DFT results

| Formula | Space group | measured | Theory | Calculated bandgap energy [eV] |
|---|---|---|---|---|
| Sr2Ti2O5Cl2 | I4/mmm | - | HSE | 3.51 |
| Y8Sc23CrO48 (yttrium scandium chromium oxide) | P2 | - | HSE | 4.52 |
| ordered Zr0.875Ti0.125O2 | P1 | - | r²SCAN | 3.55 |
| CaZrV2O8 (calcium zirconium vanadium oxide) | I-4 | - | HSE | 3.77 |
| lithium strontium orthosilicate | P3121 | - | HSE | 6.52 |
| ordered AgGa0.5Al0.5Te2 | I-4 | - | r²SCAN+rVV10 | 1.19 |
| La3BiO2 (lanthanum bismuth oxide) | I4/mmm | - | HSE | 0.00 |
| TiSn2O4 (titanium tin oxide) | P42/mbc | optical gap 1.5 eV (roughly, the onset of the photovoltage, at an unstated temperature, by surface photovoltage spectroscopy, on a powder) | HSEsol | 1.89 |
| magnesium bismuthide | Ia-3 | Mg3Bi2 (amorphous): optical gap 0.26 eV (film, 85 K, as deposited, unannealed, optical absorption) | HSE | 1.02 |
| Mo2NiP | C2/m | - | r²SCAN | 0.00 |
| chalcopyrite silver gallium telluride | - | band gap 1.35 eV (chalcopyrite) | an optimally tuned hybrid with spin-orbit coupling | 1.21 |
| Chevrel-phase Mo3S4 | - | band gap 0 eV (Mo6PbS8 type, a metal, no gap) | HSE | 0.00 |
| C2CuNZr4 | R-3m | - | HSE | 0.00 |
| CdCl2CsNO3 | P63/mmc | - | HSE | 5.20 |
| AgBrF5 | P-1 | - | HSE | 2.43 |
| Na2PdO2 (sodium palladium oxide) | Immm | - | HSE | 3.12 |